{"compound": "tri-α-PbO2-type zinc tantalate", "method": "r²SCAN", "bulk modulus [GPa]": 166}
{"compound": "Mo1 Te4 Ti1", "space_group": "Pm, monoclinic", "method": "r2SCAN+D4", "bulk modulus [GPa]": 32}
{"compound": "Ge2 Sn1", "space_group": "Pmma, orthorhombic", "method": "r²SCAN", "bulk modulus [GPa]": 58}
{"compound": "Al9O", "space_group": "P3m1", "method": "r2SCAN+rVV10", "bulk modulus [GPa]": 100}
{"compound": "In1 N5 Sc4", "space_group": "I4/m, tetragonal", "method": "r²SCAN", "bulk modulus [GPa]": 207}
{"compound": "Ge1 N2 Sc3", "space_group": "P6_3/mmc, hexagonal", "method": "r²SCAN", "bulk modulus [GPa]": 150}
{"compound": "Ca4TiGe3O12", "space_group": "R-3", "method": "r²SCAN", "bulk modulus [GPa]": 157}
{"compound": "Al2 Ba6 O12 Te1", "space_group": "Fmmm, orthorhombic", "method": "r2SCAN+rVV10", "bulk modulus [GPa]": 90}
{"compound": "Ag3CrF6", "space_group": "P21/c", "method": "r²SCAN", "bulk modulus [GPa]": 62}
{"compound": "La2CuGa3", "space_group": "P-6m2", "method": "r²SCAN", "bulk modulus [GPa]": 70}
{"compound": "InGa2AlO6", "space_group": "P21/m", "method": "r²SCAN", "bulk modulus [GPa]": 171}
{"compound": "La1 O14 Sn4 Sr5", "space_group": "Cm, monoclinic", "method": "r2SCAN+rVV10", "bulk modulus [GPa]": 136}
{"compound": "Ba1 Mn3 O6", "space_group": "C2/m, monoclinic", "method": "r²SCAN", "bulk modulus [GPa]": 140}
{"compound": "MnMoO4", "space_group": "Cmcm", "method": "r2SCAN+U", "bulk modulus [GPa]": 58}
{"compound": "F42 Ge7 Hg1 Zn6", "space_group": "R-3, rhombohedral", "method": "r²SCAN", "bulk modulus [GPa]": 35}
{"compound": "GeSbTe2I", "space_group": "R-3m", "method": "r²SCAN", "bulk modulus [GPa]": 19}
{"compound": "YCuMg3S5", "space_group": "C2/m", "method": "r²SCAN", "bulk modulus [GPa]": 77}
{"compound": "N5 Ti4", "space_group": "I4/m, tetragonal", "method": "PBEsol", "bulk modulus [GPa]": 250}
{"compound": "S4 Sb4 Se4 Si1", "space_group": "F-43m, cubic", "method": "r2SCAN+U", "bulk modulus [GPa]": 40}
{"compound": "Mg9Te2Se5S2", "space_group": "Pmn21", "method": "r²SCAN", "bulk modulus [GPa]": 48}
{"compound": "Al1 Zn1", "space_group": "R-3m, rhombohedral", "method": "r²SCAN", "bulk modulus [GPa]": 90}
{"compound": "Cs9AsTe3", "space_group": "Pm-3m", "method": "r2SCAN+rVV10", "bulk modulus [GPa]": 13}
{"compound": "yttrium orthoaluminate (YAlO3)", "space_group": "P6_3cm, hexagonal", "method": "r²SCAN", "bulk modulus [GPa]": 181, "measured": "YAlO3 (Pnma): bulk modulus = 192 GPa (isothermal equation of state from diffraction to 8.8 GPa)"}
{"compound": "BePdSe2", "space_group": "P42/mmc", "method": "r²SCAN", "bulk modulus [GPa]": 85}